Experimentally, Zr2Ga (I4/mcm) has a = 6.712, c = 5.443 Å (CuAl2 type). HSE gives Zr2Ga (I4/mcm, tetragonal) an a-axis lattice constant of 6.711 Å and a unit-cell edge length c of 5.425 Å. Measurements on Cd3As2 (I41/acd) find a = 12.665, c = 25.516 Å (body-centred tetragonal I41/acd, single crystal, X-ray diffraction). SCAN gives Cd3As2 (I41/acd) an a-axis lattice constant of 12.671 Å and a unit-cell edge length c of 25.563 Å. Experimentally, CrO2 (P42/mnm) has a = 4.41 Å. RPBE predicts that rutile-type CrO2 has an a-axis lattice constant of 4.486 Å and a unit-cell edge length c of 2.943 Å. In experiments on VMoO5 (P4/n), a = 6.608, c = 4.265 Å. vdW-DF-cx predicts that VMoO5 (P4/n, tetragonal) has an a-axis lattice constant of 6.578 Å and a unit-cell edge length c of 4.311 Å. Experimentally, EuF2 (Fm-3m) has a = 5.808 Å (fluorite type (C1)). r2SCANh predicts that cubic EuF2 has an a-axis lattice constant of 5.813 Å. As measured, NaBaP3O9 (P212121) has a = 5.785, b = 11.055, c = 12.278 Å (diffraction, on the paper's own axes). BEEF-vdW gives NaBaP3O9 (P212121) an a-axis lattice constant of 5.861 Å, a cell parameter along the b axis of 11.303 Å and a unit-cell edge length c of 12.487 Å. Measurements on Cr2(SO4)3 (R-3) find a = 8.132, c = 21.943 Å (hexagonal). vdW-DF3-opt2 predicts that Cr2(SO4)3 (R-3) has an a-axis lattice constant of 8.110 Å and a unit-cell edge length c of 22.066 Å. When Ba5(BO3)3F (Pnma) is measured, a = 7.608, b = 14.83, c = 10.287 Å (293 K, diffraction, on the paper's own axes). revTPSS gives Ba5(BO3)3F (Pnma) an a-axis lattice constant of 7.679 Å, a cell parameter along the b axis of 14.805 Å and a unit-cell edge length c of 10.299 Å.